formula, space group, system, method, remark, result, experiment
Ca2Ge, Pnma, -, HSE06+D3, -, calculated Eg^dir 0.58 eV, -
CaFeSi2O6, C2/c, -, vdW-DF2, -, total magnetic moment per atom 0.40 μ_B/atom, -
LiH, Fm-3m, -, r²SCAN+rVV10, -, atomic volume 8.0 Å³/atom, volume 8.16 Å³/atom (diffraction)
double perovskite Ba2MgWO6, Fm-3m, -, PBE+U, -, enthalpy of formation -2.91 eV atom⁻¹, -
Na7Co2O6, C2/c, -, vdW-DF3-opt2, -, Co spin moment 2.34 μB; O spin moment 0.27 μB, -
CaGa2O4, Pna21, -, HSE06+D3, "of the electrons alone, at long wavelengths", refractive index n 1.77; n_max − n_min 0.0414, "CaGa2O4 (phase not stated): refractive index 1.751 (at 589 nm, least principal value)"
P2Se5, P21/c, -, PBE0, -, calculated Eg^dir 3.19 eV, -
HgCdSBr, Cmmm, -, revTPSS, -, a-axis length 9.596 angstrom; b lattice parameter 16.695 angstrom; lattice constant c 5.474 angstrom, -
CsLu7Se11, Cmce, on the r2SCAN+rVV10 structure, HISS, -, calculated Eg^dir 2.73 eV, -
Dy2S3, Pnma, on the r2SCAN structure, HISS, 4f levels left out, calculated band-gap energy 1.86 eV, band gap 1.77 eV (orthorhombic)
BiTaO4, Pnna, -, DFT (r2SCAN), -, a-axis length 5.659 angstrom; b lattice parameter 11.803 angstrom, "a = 5.638, b = 11.773, c = 4.961 Å (diffraction, on the paper's own axes)"
paraelectric CsH2PO4, -, -, r²SCAN+D3, -, enthalpy of formation -1.99 eV atom⁻¹, formation enthalpy -374 kcal/mol (298 K)